{"compound": "Pb₃SrS₄", "space_group": "R3̄m", "system": "-0.5% strain applied along the [11̄00] axis", "method": "DFT (r2SCAN)", "⟨ε⊥⟩ [%]": 0.155}
{"compound": "ScLuCF₂", "space_group": "C2/m", "method": "SevenNet-l3i5+D3(BJ) (machine-learned potential)", "compression modulus [GPa]": 72}
{"compound": "GaCdAsS", "space_group": "R3m", "method": "GW (G0W0 from HSE06)", "calculated bandgap [eV]": 1.76}
{"compound": "YLaO₄", "space_group": "P1", "method": "DFT (PBEsol)", "E_form [eV atom⁻¹]": -2.94}
{"compound": "2H-MoTe2", "space_group": "P63/mmc", "system": "+1.2% shear strain between [11-20] and [0001]", "method": "rVV10", "remark": "without LO-TO splitting", "top zone-centre optical mode [cm-1]": 273, "experiment": "unstrained MoTe2 (P63/mmc): highest zone-centre phonon = 290 cm⁻¹ (micro-Raman)"}
{"compound": "Zr4VCr3Ge4", "space_group": "C2/m", "method": "DFT (PBEsol)", "remark": "doubtful", "compression modulus [GPa]": 145}
{"compound": "ZnCdMg₂Se₂S₂", "space_group": "Amm2", "method": "OFR2", "E_form [eV atom⁻¹]": -1.06}
{"compound": "L10 PtCo", "method": "v2-sregTM", "DOS near EF (about ±0.2 eV) [states/eV per atom]": 0.842, "average vF [10⁵ m/s]": 4.318, "spin polarization near the Fermi level [%]": -55.17, "maximum local spin moment [μ_B]": 1.978, "experiment": "ordered moment = 1.7 μB (for Co, on a powder)"}
{"compound": "Y₆Ge₃Se₂S", "space_group": "C2/m", "system": "(001) in-plane biaxial strain of +0.75%", "method": "SevenNet-l3i5 (machine-learned potential)", "E_strained − E_unstrained [meV/atom]": 0.713, "mean in-plane normal stress in the tension-positive convention [GPa]": 0.601}
{"compound": "Ga₃InSb₂As₂", "space_group": "R3m", "method": "DFT-LDA", "DOS near EF (about ±0.2 eV) [states/eV per atom]": 0.033}
{"compound": "Sc₂S₂Te", "space_group": "Immm", "system": "(100) in-plane biaxial strain of +3%", "method": "hybrid DFT (HSE06)", "calculated bandgap [eV]": 1.47}
{"compound": "ZnPt₂Fe", "space_group": "P4/mmm", "method": "PBEsol+SOC", "magnetic moment per atom [μ_B/atom]": 0.86}
{"compound": "Hf₄C₂SbTe", "space_group": "P6̄m2", "method": "DFT (PBEsol)", "average volume per atom [Å³ per atom]": 17.0}
{"compound": "Al₄In₂Sb₃As₃", "space_group": "P3m1", "method": "DFT (r2SCAN)", "ρ [g/cc]": 4.612, "mean nearest-neighbour distance [Å]": 2.590, "unit-cell parameter a [Å]": 4.261, "length of lattice vector c [Å]": 21.24, "average Sb-site bond length (4 nearest neighbors) [Å]": 2.692}
{"compound": "Al₂Fe₇", "space_group": "P3̄m1", "system": "(0001) in-plane biaxial strain of +1.2%", "method": "EAM (force field)", "lowest optical phonon frequency at Γ (imaginary shown as negative) [cm-1]": 119.4}
{"compound": "ZnPbAs2", "space_group": "R3m", "method": "DFT (PBEsol)", "DOS near EF (about ±0.2 eV) [states/eV per atom]": 0.140, "isotropic shear modulus μ (Hill approximation) [GPa]": 22.59, "Young's modulus E in the Hill approximation [GPa]": 59.38, "single-crystal elastic constant C11 [GPa]": 92.98, "single-crystal elastic constant C12 [GPa]": 41.85, "single-crystal elastic constant C13 [GPa]": 28.62}